Simulation summary

Within rVV10, ordered ZrS0.2Se1.8 (space group P3m1) (at 4.5 GPa) is found to have a calculated band-gap energy of 0.00 eV.
LaFeSi (space group P4/nmm) (+3% biaxial strain in the (100) plane, other dimensions held) was studied in DFT (LDA), where its calculated band-gap energy equals 0.00 eV.
C14H10N4O4 (space group P-1) (-0.8% uniaxial strain along [100]) was studied in r2SCAN0, where its calculated band-gap energy equals 5.21 eV.
Within DFT (r2SCAN), Pd2MnGa (space group Fm-3m) is found to have a calculated band-gap energy of 0.00 eV.
Within DFT (LDA), Y3NiZn2Al3 (space group P-62m) (+2% uniaxial strain along [0001]) is found to have a calculated band-gap energy of 0.00 eV.
stannite Cu2CdGeSe4 (space group I-42m) (-2% biaxial strain in the (001) plane) was studied in hybrid DFT (HSE06), where its calculated band-gap energy equals 0.91 eV. In experiments on unstrained Cu2CdGeSe4 (I-42m), the band gap is 1.14 eV (powder, external quantum efficiency edge).
C9H9ClN2O2 (space group P-1) (+0.8% biaxial strain in the (001) plane) was studied in OFR2, where its calculated band-gap energy equals 2.43 eV.
IrIn2 (space group Fddd) (+3% biaxial strain in the (001) plane) was studied in DFT-PBEsol, where its calculated band-gap energy equals 0.00 eV.
Fe4ZnGa (space group C2/m) (spins up-up-down) was studied in DFT (r2SCAN), where its calculated band-gap energy equals 0.00 eV.
Zr3Bi2Sn (space group Cmcm) was studied in WC, where its calculated band-gap energy equals 0.00 eV.
kesterite Ag2ZnSiS4 (-4.5% biaxial strain in the (001) plane) was studied in DFT (LDA), where its calculated band-gap energy equals 1.45 eV. When unstrained Ag2ZnSiS4 (monoclinic, Pc) is measured, the band gap is 3.28 eV (direct).
epsilon carbide (Fe3C) was studied in PBEsol+DMFT, where its calculated band-gap energy equals 0.00 eV. Experimentally, Fe3C (Pnma) has a band gap of 0 eV (a metal, no gap).
NiCoGe (space group I4mm) was studied in PBEsol+DMFT, where its calculated band-gap energy equals 0.00 eV.
Within DFT (LDA), C2H6Cl5TaTe (space group Cmc21) (at 3 GPa) is found to have a calculated band-gap energy of 1.50 eV.
Within hybrid DFT (HSE06), Pb7Si2C3 (space group P3m1) is found to have a calculated band-gap energy of 0.00 eV.
ordered Mg0.25Hg0.75S (space group R3m) (+1.6% biaxial strain in the (0001) plane) was studied in evGW0@r2SCAN, where its calculated band-gap energy equals 0.75 eV.
Within HSE06+D3, Hf2TeOH2Br2 (space group Pm) is found to have a calculated band-gap energy of 1.95 eV.
ordered In0.5Al0.25Ga0.25S (space group P1) was studied in hybrid DFT (HSE06), where its calculated band-gap energy equals 0.74 eV.
Within hybrid DFT (HSE06), TaCr3S8 (space group R-3m) (spins parallel) is found to have a calculated band-gap energy of 0.00 eV.
YAuOSe (space group Cmme) was studied in r2SCANh, where its calculated band-gap energy equals 1.28 eV.
Within DFT-PBEsol, RhAg7 (space group Fm-3m) is found to have a calculated band-gap energy of 0.00 eV.
Within DFT (LDA), Cd3Be2Se4Te (space group R3m) (+3% uniaxial strain along [0001]) is found to have a calculated band-gap energy of 0.00 eV.
Within hybrid DFT (HSE06), MgMnCuPt (space group F-43m) (remark: not the ground state) is found to have a calculated band-gap energy of 0.00 eV.
Within hybrid DFT (HSE06), In4BiSe3 (space group I4/mmm) (on the lattice of In4BiTe3) is found to have a calculated band-gap energy of 0.00 eV.
Within HISS, Zr3PtNiAgAl3 (space group P-6) is found to have a calculated band-gap energy of 0.00 eV.
Within hybrid DFT (HSE06), LaYSn2Sb2O12 (space group P31m) (+1.5% biaxial strain in the (0001) plane) is found to have a calculated band-gap energy of 3.33 eV.
PtPd3Ni4 (space group I4/mmm) (-3% biaxial strain in the (001) plane) was studied in PBEsol+DMFT, where its calculated band-gap energy equals 0.00 eV.
AlIn2GaP3Sb (space group Pm) (+1.6% biaxial strain in the (001) plane, other dimensions held) was studied in hybrid DFT (HSE06), where its calculated band-gap energy equals 1.01 eV.
Hf2TaSe6 (space group R-3) (+1.6% biaxial strain in the (0001) plane, other dimensions held) was studied in rev-vdW-DF2, where its calculated band-gap energy equals 0.00 eV.
Ti2TaNbNi2Ge10 (space group I4/mmm) was studied in hybrid DFT (HSE06), where its calculated band-gap energy equals 0.00 eV.
Within HLE16, SnPtS3Se (space group Pm) is found to have a calculated band-gap energy of 1.04 eV.
Within HISS, Pt2Ni3Si4 (space group P3m1) (remark: doubtful: it relaxed to a cell whose proportions differ from the given one's by over 8%) is found to have a calculated band-gap energy of 0.00 eV.